DFT results

formula & space group & case & method & remark & result & experiment \\
\hline
orthorhombic PtNO$_{2}$F$_{6}$ & Cmmm, no. 65 & pressurized to 4 GPa & r²SCAN+D3(BJ) & - & R at 589 nm 14.56 %; index of refraction at 589 nm 2.130; k at 589 nm 0.418; index of refraction at 193 nm 2.248; k at 193 nm 0.736 & - \\
TiWCo6 & Fm-3m & - & r2SCAN & - & bulk modulus K 273 GPa & - \\
monoclinic NbTaN & Cm, no. 8 & - & r2SCAN & - & atomic volume 13.4 Å³ per atom & - \\
palmierite-type Nb$_{2}$Ba$_{3}$O$_{8}$ & R$\bar{3}$m, no. 166 & pressurized to 3 GPa & HSE06 & - & atomic volume 16.8 Å³ per atom & Nb2Ba3O8 (R-3m) at ambient pressure: volume = 17.29 Å³/atom (diffraction) \\
Nb3Pt2 & P63/mmc & - & MS0 & - & DOS near E$_{F}$ (about ±0.2 eV) 0.967 states/eV per atom & - \\
CoNi5Cu4 & P4/mmm & - & PET-OMat-S (machine-learned potential) & - & atomic volume 11.1 Å³ per atom & - \\
tetragonal Ru$_{4}$W & I4/m, no. 87 & - & HSE12s & - & elastic modulus C$_{33}$ 505.6 GPa; elastic modulus C$_{44}$ 238.0 GPa; Voigt-Reuss-Hill Poisson ratio ν$_{VRH}$ 0.282; longitudinal sound speed in the polycrystalline material 6.484 km/s; transverse wave speed c$_{T}$ in a polycrystalline solid 3.572 km/s; Debye temperature from elastic constants 495.8 K & - \\
orthorhombic SnO & Pmn2$_{1}$, no. 31 & shear strain of +6.75% between the [100] and [001] directions & rev-vdW-DF2 & - & theoretical minimum vertical band gap 2.058 eV & unstrained SnO (P4/nmm): smallest direct gap = 2.27 eV \\
cubic NiTa & Pm$\bar{3}$m, no. 221 & - & PBEsol & - & DOS near E$_{F}$ (about ±0.2 eV) 1.315 states/eV per atom; average band velocity magnitude at E$_{F}$ 3.476 10⁵ m/s & - \\
monoclinic Ir$_{4}$Co$_{4}$RhTi$_{3}$ & P2/m, no. 10 & - & r2SCAN & - & lattice parameter a 5.305 Å; b lattice parameter 3.770 Å; cell parameter along the c axis 8.417 Å; crystal density 12.95 g/cm^3; average nearest-neighbour interatomic distance 2.598 Å; conventional unit-cell parameter β 107.6 deg & - \\
Ni4In3Sn2Sb & P3m1 & - & r2SCAN & - & crystal density 8.355 g/cm^3; average nearest-neighbour interatomic distance 2.556 Å; lattice parameter a 4.107 Å; cell parameter along the c axis 12.77 Å; mean Ni-site bond distance (CN = 8) 2.642 Å & - \\
orthorhombic Al$_{4}$CuIr$_{3}$ & Pmmm, no. 47 & - & MS-PBEl & doubtful: it includes the strain energy of another functional's geometry & formation energy per atom -0.80 eV atom⁻¹ & - \\
tetragonal AgSrTeF & P4/nmm, no. 129 & - & SevenNet-l3i5 (machine-learned potential) & - & modulus of rigidity (Hill average) 17.30 GPa; Hill-averaged Young's modulus 45.93 GPa; elastic modulus C$_{11}$ 77.79 GPa; elastic modulus C$_{12}$ 29.09 GPa; elastic modulus C$_{13}$ 33.55 GPa; elastic modulus C$_{33}$ 55.30 GPa & - \\
CoNiGeSi & Pm & +1% biaxial strain in the (001) plane, other dimensions held & PBEsol & - & DOS near E$_{F}$ (about ±0.2 eV) 0.359 states/eV per atom; strain energy E$_{s}$ 3.156 meV atom⁻¹; average in-plane normal stress (+ tensile, − compressive) 4.093 GPa & - \\
AgAu3Ga4O8 & R-3m & - & PBEsol & - & atomic volume 11.9 Å³ per atom & - \\
cubic MnRb$_{2}$Cl$_{6}$ & Fm$\bar{3}$m, no. 225 & parallel spins & PBEsol+U & - & net magnetization 0.33 Bohr magnetons per atom & - \\
monoclinic In$_{5}$BP$_{4}$Sb$_{2}$ & Pm, no. 6 & - & r²SCANh & - & theoretical minimum vertical band gap 0.672 eV & - \\
tetragonal HfOSe & P4/nmm, no. 129 & - & r2SCAN & - & theoretical minimum vertical band gap 1.382 eV & - \\
PtAl4Ge & P4/mmm & - & PET-OMat-S (machine-learned potential) & - & formation energy per atom -0.46 eV atom⁻¹ & - \\
tetragonal Al$_{4}$CoRh$_{2}$ & P4/mmm, no. 123 & - & rev-vdW-DF2 & - & DOS near E$_{F}$ (about ±0.2 eV) 0.490 states/eV per atom & - \\
tetragonal CuYSi & P4/nmm, no. 129 & pressurized to 6 GPa & TPSS & - & DOS near E$_{F}$ (about ±0.2 eV) 0.382 states/eV per atom & - \\
monoclinic Ba$_{2}$GeSe$_{2}$S$_{2}$ & P2$_{1}$/m, no. 11 & keeping the Ba$_{2}$SiSe$_{2}$S$_{2}$ lattice & PBEsol & doubtful & harmonic mean of the directional hole effective masses 0.336 m0 & - \\
tetragonal C$_{2}$HgN$_{2}$ & I$\bar{4}$2d, no. 122 & - & HSE06+D3 & - & electron effective mass m* 1.34 m0 & - \\
HfCo5 & F-43m & - & LAK & doubtful: it includes the strain energy of another functional's geometry & formation energy per atom -0.10 eV atom⁻¹ & - \\